Measurements on AlAsO4 (I-4) find a volume of 13.29 Å³/atom (diffraction). Calculations on tetragonal AlAsO₄ (aluminium arsenate) (space group #82) with r²SCAN+rVV10 yield a cell volume per atom of 15.7 Å³ per atom.

Calculations on rhombohedral Cd1 In4 S1 Sb4 (space group #160) with r²SCAN+rVV10 yield a cell volume per atom of 32.9 Å³ per atom.